CaNiPI in R3m / DFT-PBE / volume 27.4 Å3/atom
SrSn2 in P6/mmm / DFT-r2SCAN / volume 33.1 Å3/atom
NbMoO$_{5}$ in Amm2 / SevenNet-0 (machine-learned potential) / volume 14.2 Å3/atom
SnSi$_{2}$CGe$_{2}$ in P3m1 / rev-vdW-DF2 / volume 18.4 Å3/atom
Ga$_{3}$AlPAs$_{3}$ in Cm / DFT-r2SCAN / volume 22.1 Å3/atom
CaF2-type nickel disilicide, pressurized to 12 GPa / PET-MAD-S 1.6 (machine-learned potential) / volume 12.1 Å3/atom [lab value: NiSi2 (Fm-3m) at ambient pressure: volume = 13.17 Å³/atom (diffraction)]
bismuth antimonate in Cmmm, ε$_{biax}$ = -1.6% in the (001) plane / DFT (LDA) / volume 14.0 Å3/atom [lab value: unstrained BiSbO4 (C2/c): volume = 12.86 Å³/atom (293 K, diffraction)]
Sn$_{4}$AlInN$_{2}$ in P$\bar{6}$m2 / PET-OMAD-S (machine-learned potential) / volume 19.3 Å3/atom
ordered HgTe$_{0.25}$Se$_{0.75}$ in P$\bar{4}$3m / DFT-r2SCAN / volume 31.2 Å3/atom
Zn in P6/mmm / DFT-PBEsol / volume 14.6 Å3/atom [lab value: Zn (P63/mmc): volume = 15.21 Å³/atom (diffraction)]
hexagonal cadmium selenide / Stillinger-Weber (force field) / volume 27.7 Å3/atom [lab value: volume = 28.05 Å³/atom (diffraction)]
Fe$_{4}$O$_{3}$F$_{5}$ in Cmcm / DFT-PBEsol (remark: not the ground state) / volume 10.9 Å3/atom
SrAl$_{2}$TiO$_{6}$ in Imm2, ε$_{biax}$ = -3% in the (010) plane / DFT-PBE / volume 10.2 Å3/atom
Li$_{2}$Ca in Fd$\bar{3}$m / DFT-PBEsol / volume 27.2 Å3/atom [lab value: volume = 28.94 Å³/atom (diffraction)]
TiPdSi in F$\bar{4}$3m / DFT-PBEsol / volume 16.3 Å3/atom
Cu$_{2}$PdSn in Fm$\bar{3}$m / DFT-r2SCAN (remark: doubtful) / volume 14.7 Å3/atom
ordered Ge$_{0.25}$Si$_{0.75}$ in Cm / Tersoff (force field) / volume 20.6 Å3/atom
Ge$_{5}$Si$_{7}$ in Cm, ε$_{biax}$ = -1% in the (001) plane / MACE-MPA-0 (machine-learned potential) / volume 21.3 Å3/atom
half-Heusler ZrPtSn / DFT-PBE / volume 22.0 Å3/atom
silicon in C2/m, ε$_{biax}$ = -0.8% in the (001) plane / DFT-PBE / volume 21.0 Å3/atom [lab value: unstrained Si (Fd-3m): volume = 20.02 Å³/atom (diffraction)]
InAl$_{2}$As$_{3}$ in P3m1 / RPBE / volume 26.0 Å3/atom
In2GaAlAs4 in R3m, -2.25% uniaxial strain along [0001] / SevenNet-0 (machine-learned potential) / volume 26.3 Å3/atom
Ni4AgCuSn2 in R3m / DFT-PBEsol / volume 13.6 Å3/atom
CaPbO$_{2}$ in Pmma / DFT (LDA) / volume 15.3 Å3/atom
Zr$_{3}$CrCo$_{8}$ in R3m / DFT-PBE / volume 13.3 Å3/atom
HfTiNb$_{2}$N$_{4}$ in P2/m, ε_[010] = +1%, uniaxial / PET-OMat-S (machine-learned potential) / volume 10.9 Å3/atom
NbMoS4 in P-6m2 / PBE+D3(BJ) / volume 17.9 Å3/atom
Pd$_{3}$Nb$_{2}$Te$_{8}$ in Pbam / optB88-vdW / volume 28.6 Å3/atom
NaAlSi in P4/nmm / DFT (LDA) / volume 19.9 Å3/atom [lab value: volume = 21.03 Å³/atom (diffraction)]
stannite Cu₂CoSiS₄, biaxial ε∥ = +1.6%, (001) plane / DFT-r2SCAN / volume 17.8 Å3/atom [lab value: unstrained Cu2CoSiS4 (I-42m): volume = 17.87 Å³/atom (diffraction)]
FePt$_{2}$Ni in P4/mmm / DFT-PBEsol / volume 13.2 Å3/atom
lead titanate in Amm2 / DFT-PBE / volume 13.0 Å3/atom [lab value: PbTiO3 (P4mm): volume = 12.62 Å³/atom (298 K, diffraction)]